Simulation summary

InCo4NiSe8 in F-43m
functional: r²SCAN
calculated band gap: 0.00 eV

cubic Cu3AsS4 in P-43m
functional: BEEF-vdW
volume: 19.3 Å³/atom
measured: Cu3AsS4 (Pmn21): volume 18.46 Å³/atom (diffraction)

monoclinic Cu2SiSe3 in Cc
functional: B3LYP
calculated band gap: 1.72 eV

monoclinic C7H11NO4 in P21, external pressure of 2 GPa
functional: r2SCAN+D3(BJ)
volume: 7.2 Å³/atom
measured: C7H11NO4 (P21) at ambient pressure: volume 8.09 Å³/atom (100 K, diffraction)

monoclinic Ga3S4 in C2/m
functional: r²SCAN
density of states within about 0.2 eV of the Fermi level: 0.162 states/eV per atom

YGaCu2O2Se2 in P4mm
functional: PBEsol
volume: 15.2 Å³/atom

monoclinic ordered RhI2.5Br0.5 in Cm
functional: rev-vdW-DF2
remark: doubtful
hole mass (harmonic mean over directions): 2.503 m_e

orthorhombic Ni4PtPdB2 in Amm2, +0.8% (001) biaxial strain
functional: OFR2
density of states within about 0.2 eV of the Fermi level: 0.668 states/eV per atom

tetragonal Ni3PdRu3Fe7 in P4mm
functional: PET-OMat-S (machine-learned potential)
remark: without LO-TO splitting
highest zone-center phonon: 266 cm-1

Mo2IrO6 in P-3m1, at 5 GPa
functional: r²SCAN
remark: not the ground state
magnetic moment: 0.44 μB/atom

monoclinic SnHgCu4 in C2/m
functional: PET-MAD-S 1.6 (machine-learned potential)
shear modulus (Hill average): 28.56 GPa
Young's modulus (Hill average): 78.71 GPa
Poisson's ratio (Hill average): 0.378
longitudinal speed of sound in a polycrystal: 3.691 km/s
transverse speed of sound in a polycrystal: 1.635 km/s
elastic Debye temperature: 223.5 K

triclinic C18H14O2Se2 in P-1, +1.5% (010) biaxial strain
functional: PBEsol+D3(BJ)
calculated smallest direct gap: 1.044 eV